Computed values

compound & symmetry & system & functional & remark & theoretical band gap [eV] & measured \\
\hline
PbHfMgSrO$_6$ & Pmm2, #25 & - & LAK & - & 1.88 & - \\
LiSbS$_2$ & C2/c, #15 & ε_[010] = +1.6%, uniaxial & PBE & - & 0.00 & - \\
YSi$_2$TaO$_8$ & I-4m2, #119 & - & PBEsol & - & 3.44 & - \\
Ti$_2$LaKO$_6$ & P4/mmm, #123 & - & PBEsol & - & 1.82 & - \\
Sc$_4$GeO$_8$ & C2/m, #12 & - & HSE06 & - & 5.11 & - \\
NbTl$_3$S$_2$Se$_2$ & Fmm2, #42 & -3.6% biaxial strain parallel to (001) & r²SCAN & - & 1.49 & - \\
MoSSe & P-3m1, #164 & - & LDA & - & 0.00 & MoSSe (P3m1): optical gap = 1.68 eV (film, 1 layer, photoluminescence) \\
ordered Si$_{0.5}$Ge$_{0.5}$O$_2$ & P2$_1$, #4 & - & HSE06 & - & 6.19 & - \\
Nb$_4$C$_3$Hf & P6$_3$/mmc, #194 & - & PBEsol & - & 0.00 & - \\
ZnTe & F-43m, #216 & - & HSE06 & - & 2.04 & band gap = 2.39 eV (2 K) \\
CdBe$_3$O$_4$ & Pm, #6 & lattice parameters set to Be$_3$ZnO$_4$ values & HSE06@PBE & - & 4.27 & - \\
TlSe-type InTlTe$_2$ & I4/mcm, #140 & - & PBEsol & doubtful: so small a gap may close between the k-points & 0.02 & band gap = 0.86 eV (indirect) \\
Pd$_3$Pt$_5$Si$_8$ & Pm, #6 & at p = 4.5 GPa & PBE & - & 0.00 & - \\
Li4CaB2O6 & Pnnm & +3% biaxial strain in the (100) plane, other dimensions held & HSE06@PBE & - & 6.15 & - \\
rock-salt SrO & - & - & PBE & - & 3.30 & band gap = 5.77 eV \\
tetragonal TiSrO$_3$ & - & - & PBEsol & - & 1.85 & band gap = 3.22 eV (perovskite, single crystal, 8 K, photoluminescence) \\